Simulation summary

Compound & Space group & System & Method & Volume [Å³/atom] & measured \\
\hline
Ge$_2$As$_2$Te$_5$ & P$\bar{3}$m1, trigonal & biaxially strained by +1.6% in the (0001) plane & LDA & 26.1 & - \\
Ta$_4$C$_3$Si & P6$_3$/mmc, hexagonal & - & PET-MAD-S 1.6 (machine-learned potential) & 12.3 & - \\
TaNb5As2P4 & Imm2 & -0.5% biaxial strain in the (001) plane & SevenNet-l3i5 (machine-learned potential) & 16.7 & - \\
LiAg$_2$As & Fm$\bar{3}$m, cubic & - & PBEsol & 16.3 & - \\
LaSb$_2$As$_3$ & P$\bar{6}$m2, hexagonal & - & r2SCAN & 26.5 & - \\
ordered Ta$_{0.5}$Nb$_{0.5}$C & P$\bar{6}$m2, hexagonal & at 10 gigapascals & PBEsol & 12.4 & - \\
SiO2 & Ima2 & -1% biaxial strain in the (001) plane & PBEsol & 17.8 & unstrained SiO2 (P3221): volume = 12.57 Å³/atom (diffraction) \\
ordered Sn$_{1.5}$Ge$_{1.5}$As$_4$ & R$\bar{3}$m, rhombohedral & at 1 gigapascals & CHGNet 0.3.0 (machine-learned potential) & 25.0 & - \\